Q: What does r²SCAN give for monoclinic CaO₅RuSi [C2/c, no. 15]?
A: The magnetization M is 0.00 μB per atom.

Q: What does r2SCAN+U give for monoclinic AsO₅V [Cc, no. 9]?
A: The mean atomic volume is 13.1 A^3/atom.
As measured, AsO5V (P21/c) has a volume of 11.92 Å³/atom (298 K, diffraction).

Q: What does r²SCAN give for orthorhombic NiS₂Zr [Pnma, no. 62]?
A: The mean atomic volume is 17.2 A^3/atom.

Q: What does GGA-PBE give for cubic MgN₂Zr [Fd3̄m, no. 227]?
A: The crystallographic density Dx is 5.12 g/cm^3, the energy above the lowest-energy combination of other phases is 12 meV/atom and the cohesive energy per atom is 5.91 eV per atom.

Q: What does r²SCAN give for rhombohedral Co₃Ni₄Y₁₂ [R3, no. 146]?
A: The E_form is -0.12 eV per atom.

Task: estimate the HSE result for monoclinic BaO₆Ra₂Te [Pc, no. 7].
Answer: computed VBM–CBM gap 4.63 eV

Task: estimate the GGA-PBE result for orthorhombic FeIr₄Ru₃ [Cmmm, no. 65].
Answer: E_form -0.03 eV per atom

Task: estimate the r²SCAN result for SrZnAsH [P3m1].
Answer: E_form -0.85 eV per atom

Task: estimate the HSE result for Cu2WO4 [Fmm2].
Answer: mean atomic volume 13.3 A^3/atom
In experiments on Cu2WO4 (P1), the volume is 12.58 Å³/atom (diffraction).

Task: estimate the HSE result for tetragonal HKS [P4/nmm, no. 129].
Answer: computed VBM–CBM gap 4.41 eV

Q: What does HSE give for rhombohedral LaO₆Pb₂Sb [R3, no. 146]?
A: The magnetization M is 0.00 μB per atom.

Q: What does r2SCAN+U give for triclinic Mn₂Na₂O₅ [P1̄, no. 2]?
A: The mean atomic volume is 10.6 A^3/atom.

Q: What does r2SCAN+D4 give for monoclinic Ag₅BiSe₄ [P2/m, no. 10]?
A: The E_form is -0.17 eV per atom.

Q: What does r2SCAN+U+rVV10 give for Rb2CoPtCl6 [P4/mmm]?
A: The maximum atomic magnetic moment μ_max is 2.60 μB, the magnetic polarization J is 0.00 T and the ferromagnetic stabilization energy relative to the lowest competing magnetic order is -53 meV per magnetic atom.

Task: estimate the r2SCAN+D4 result for triclinic C₃H₃S₂I [P1̄, no. 2].
Answer: energy above the lowest-energy combination of other phases 154 meV/atom

Task: estimate the r²SCAN result for monoclinic AuBr₄K [P2₁/c, no. 14].
Answer: magnetization M 0.00 μB per atom

Q: What does HSE give for hexagonal BiCsF₄ [P6₃/mmc, no. 194]?
A: The mean atomic volume is 20.4 A^3/atom.

Q: What does r²SCAN give for orthorhombic IrP₃Si₃ [Cmc2₁, no. 36]?
A: The crystallographic density Dx is 5.23 g/cm^3 and the cohesive energy per atom is 4.95 eV per atom.

Task: estimate the r2SCAN+D3 result for LiCl·6H2O [C2].
Answer: mean atomic volume 7.5 A^3/atom

Q: What does r2SCAN+U give for monoclinic B₂Co₃O₆ [C2, no. 5]?
A: The magnetization M is 0.00 μB per atom.

Q: What does PBE0 give for rhombohedral F₃LiMg [R3c, no. 161]?
A: The computed direct band gap is 10.79 eV, the crystallographic density Dx is 2.93 g/cm^3 and the energy above the lowest-energy combination of other phases is 10 meV/atom.

Q: What does r²SCAN give for trigonal C₂CoLiO₆ [P3̄1c, no. 163] (no spin)?
A: The computed VBM–CBM gap is 2.11 eV.

Task: estimate the GGA-PBE result for cubic MoTi₃ [Fm3̄m, no. 225].
Answer: maximum atomic magnetic moment μ_max 0.84 μB, magnetic polarization J 0.36 T, abs(P(EF)) 11 % and ferromagnetic stabilization energy relative to the lowest competing magnetic order 8 meV per magnetic atom

Q: What does HSE give for orthorhombic BaCaCdP₂ [Cmc2₁, no. 36]?
A: The computed VBM–CBM gap is 1.54 eV.